Calculated properties

According to PET-MAD-S 1.6+D3(BJ) (machine-learned potential), Al4N3P [Cm] has a bulk modulus of 160 GPa.

According to PET-OMat-S (machine-learned potential), ZnCN2 [I-42d] has a formation energy per atom of -0.15 eV atom⁻¹.

According to DFT-HSE06, ordered Mg0.25Zn0.75O [P-43m] has a calculated minimum direct energy gap of 3.050 eV. Experimentally, Mg0.25Zn0.75O (alloy, wurtzite, P63mc) has a band gap of 3.8 eV (film, 300 K, optical absorption).

According to r²SCAN-L, Mg6Ga2N [Fm-3m] has a volume per atom of 17.2 Å³ per atom.

According to DFT-r2SCAN, HfPt2O6 [P-31m] has a formation energy per atom of -1.66 eV atom⁻¹.

According to vdW-DF2, Sc3GaAl2N6 [P-3m1] has a volume per atom of 10.7 Å³ per atom.

According to PET-OMAD-S (machine-learned potential), SnPbGe4S2Te4 [Cm] (-1.5% biaxial strain in the (001) plane) (remark: without LO-TO splitting) has a highest-frequency Γ mode without LO–TO splitting of 197 cm⁻¹.

According to PET-OMAD-S (machine-learned potential), ordered W0.5Mo0.5 [Cmmm] has a formation energy per atom of 0.00 eV atom⁻¹.

According to DFT-PBEsol, KTaF6 [R-3m] has a harmonic mean of the directional hole effective masses of 3.743 m_0, an isotropic shear modulus μ (Hill approximation) of 4.45 GPa, a Young's modulus (Voigt–Reuss–Hill average) of 12.16 GPa, an energy per atom referenced to the R-3 structure of 19.54 meV/atom and a polycrystalline P-wave velocity of 2.220 km/s.

According to rev-vdW-DF2, Hf3Ni [P4/mmm] has a volume per atom of 18.5 Å³ per atom.

According to r²SCAN+rVV10, Zr2SSe3 [C2/m] has a volume per atom of 25.1 Å³ per atom.

At the DFT-r2SCAN level, CrPdFe3Ni [R3m] shows a formation energy per atom of 0.15 eV atom⁻¹.

According to DFT-r2SCAN, LaCu4In [F-43m] (+2% biaxial strain in the (001) plane) has a volumetric mass density of 8.311 g/cm³, a mean nearest-neighbour distance of 2.704 Å, a distance from lanthanum to the closest atom in its first coordination shell of 3.044 Å, a maximum first-shell La–neighbour separation r_max of 3.207 Å and a strain component in the direction normal to (001) of -2.227 %.

At the MEAM (force field) level, L12 MnNi3 [Pm-3m] (+2% uniaxial strain along [001]) shows a volume per atom of 11.3 Å³ per atom. In the lab, unstrained MnNi3 (Pm-3m) shows a volume of 11.60 Å³/atom (diffraction).

According to SCAN, Ta3In [P4/mmm] (+2.4% uniaxial strain along [001], other dimensions held) has a density of states within about 0.2 eV of the Fermi energy of 0.536 states/eV per atom and a mean carrier speed at the Fermi energy of 3.818 10⁵ m/s.

According to DFT-HSE06, Pd2Ag2Al [I4/mmm] (+3% shear strain between [100] and [001]) has a calculated VBM–CBM gap of 0.00 eV.

According to DFT-PBEsol, SrMg2Cu2 [I4/mmm] has a formation energy per atom of -0.04 eV atom⁻¹.

According to DFT (LDA), Sc4As3Te [Cmmm] has a volume per atom of 20.4 Å³ per atom.

According to DFT-r2SCAN, Cd2GeSiAs2P2 [C2] has a volumetric mass density of 4.814 g/cm³, a mean nearest-neighbour distance of 2.378 Å, a cell parameter a of 8.243 Å, a cell parameter along the b axis of 10.89 Å, a c-axis length of 5.794 Å and a ∠(a, c) of the conventional cell of 134.6 deg.

According to DFT-PBEsol, Pd4Ag [R-3m] has a cell parameter a of 2.753 Å, a c-axis length of 34.09 Å, a volumetric mass density of 11.88 g/cm³ and a mean nearest-neighbour distance of 2.749 Å.

According to HSE06+D3(BJ), 3R-MoS2 [R3m] (-2.4% biaxial strain in the (0001) plane, other dimensions held) has a calculated minimum direct energy gap of 2.547 eV.

At the DFT-HSE06 level, L10 MnNi [P4/mmm] (remark: doubtful: it relaxed to a cell whose proportions differ from the given one's by over 8%) shows a magnetic moment per atom of 0.00 μ_B/atom.

According to SevenNet-l3i5 (machine-learned potential), KAgO2 [C2/c] has a volume per atom of 20.9 Å³ per atom.

At the DFT-PBEsol level, TiSi5C6 [R3] shows a θ_D^el of 926.9 K.

According to DFT-HSE06, InSb3P2As2 [Cm] has a calculated VBM–CBM gap of 0.00 eV.

At the MVS level, Pb3SeTe2 [Immm] shows a calculated VBM–CBM gap of 1.00 eV.

At the WC level, TaMo2Ga [P4/mmm] shows a formation energy per atom of -0.08 eV atom⁻¹.

According to DFT-HSE06, Lu2Zr2Se7 [Fd-3m] has a volumetric mass density of 6.164 g/cm³, a mean nearest-neighbour distance of 2.719 Å, a cell parameter a of 13.27 Å and an average distance from the Se site to the atoms in its nearest-neighbour shell of 2.714 Å.

At the DFT-PBEsol level, GaAlSe3 [Cc] shows an isotropic shear modulus μ (Hill approximation) of 21.12 GPa, a Young's modulus (Voigt–Reuss–Hill average) of 51.88 GPa, a Γ-point frequency of the computational cell's topmost phonon branch of 401.1 cm⁻¹, a Voigt-Reuss-Hill Poisson ratio ν_VRH of 0.228, a polycrystalline P-wave velocity of 3.645 km/s and a transverse sound velocity v_t of the polycrystalline aggregate of 2.163 km/s.

At the DFT-r2SCAN level, V3Al [Pm-3n] shows a density of states within about 0.2 eV of the Fermi energy of 1.194 states/eV per atom, a spin polarization near the Fermi level of -19.77 % and a max. atomic spin moment m_s of 0.454 μB.

At the DFT-PBEsol level, Nb2MoRu4Ir [P4/mmm] shows a frequency of the lowest Γ-point optical mode (negative values denote imaginary frequencies) of 116.7 cm⁻¹, a phonon contribution to the basal-plane electrical resistivity at 300 K of 21.63 μΩ-cm, a phonon-limited resistivity along the c axis at 300 K of 25.25 μΩ-cm, an EPC constant λ of 0.922 and an electronic mean free path ℓ at 300 K of 3.379 nm.

At the PET-MAD-S 1.6 (machine-learned potential) level, In2Al3P2As3 [R3m] shows a frequency of the lowest Γ-point optical mode (negative values denote imaginary frequencies) of 42.56 cm⁻¹, a mean κ_lat (T = 300 K) of 21.89 W/mK, a κ_L perpendicular to c at 300 K of 27.14 W/mK and a mean phonon thermal conductivity κ_ph at 300 K, excluding phonon-isotope scattering of 21.92 W/mK.